DFT results

crystal; symmetry; case; measured; theory; remark; result
chalcopyrite silver aluminum sulfide(110) surface; I-42d; 8.0 Å film; bulk AgAlS2 (chalcopyrite, I-42d): band gap = 3.13 eV; PW91; -; calculated band gap E_g 2.1 eV
ordered ZrS1.5Se0.5; P3m1; substitutional Cl impurity at the S site (Cl_S) (site 1 of 3), 1 in 12; -; DFT-PBE; doubtful: it includes the strain energy of another functional's geometry; substitution energy E_sub -0.3 eV
Ca3La3Pb2; R-3m; -; -; SevenNet-l3i5 (machine-learned potential); -; E_form -0.4 eV atom⁻¹
Co2Rh(001) surface; Immm; 3.8 Å film; -; DFT-PBEsol; -; work function φ 4.4 eV
cubic palladium diselenide(001) surface; -; 12.5 Å film; -; DFT-r2SCAN; -; D(E) averaged from about 0.2 eV below to about 0.2 eV above E_F 0.412 states/eV per atom
AlB2-type chromium diboride; -; -; volume = 7.82 Å³/atom (diffraction); MACE-MPA-0 (machine-learned potential); -; cell volume per atom 8 Å3/atom
indium antimonide; P3m1; -; -; DFT (LDA); -; calculated energy gap between occupied and unoccupied states 0.000 eV
ordered In0.8Al0.2P(100) surface; I-4; 13.9 Å film; -; DFT-PBE; -; CBM depth below vacuum 3.4 eV
BaCu2O2; I41/amd; -; -; TPSS; doubtful: it includes the strain energy of another functional's geometry; E_form -1.3 eV atom⁻¹
bulk Janus 3R-MoSSe; -; sheet, 1 layer; -; PBE+D3(BJ); -; cleavage energy 0.6 J/m2
Pd2Sb2SrZr; R3m; -; -; DFT-PBEsol; -; E_form -0.9 eV atom⁻¹
tantalum diselenide; P63/mmc; sheet, 1 layer; TaSe2 (P63/mmc): work function = 5.5 eV (film, 4 layers, in-situ ultraviolet photoemission); DFT-PBE; -; work function φ 5.4 eV
germanium dioxide(001) surface; I41/amd; 11.4 Å film; -; DFT-PBEsol; -; "mean NN distance 1.885 Å; film thickness (nucleus to nucleus) 10.09 Å; minimum interatomic distance 1.868 Å"
ordered CdS0.8Se0.2; R3m; neutral S self-interstitial (S_i), 30-atom cell; -; HSE06@PBE; -; "calculated width of the largest electronic gap close to E_F 1.294 eV; calculated energy gap between occupied and unoccupied states 1.294 eV"
Al4Co2CuNiRu4; C2/m; -; -; DFT-PBE; -; cell volume per atom 13 Å3/atom
CHf2O; R-3m; neutral O monovacancy (V_O), 28-atom cell, from the pure elements; -; DFT-PBE; doubtful: it includes the strain energy of another functional's geometry; defect formation enthalpy ΔH_f 4.4 eV